First-principles data

compound & symmetry & system & functional & remark & highest-frequency Γ mode without LO–TO splitting [cm^-1] & expt. \\
\hline
Cs2O6IBr & Cm & -3% biaxial strain in the (001) plane & GGA-PBEsol & without LO-TO splitting & 784 & - \\
w-InN & - & biaxial ε$_∥$ = -0.75%, (11$\bar{2}$0) plane & GGA-PBEsol & without LO-TO splitting & 566 & InN (F-43m): highest zone-centre phonon = 457 cm⁻¹ (film, Raman scattering) \\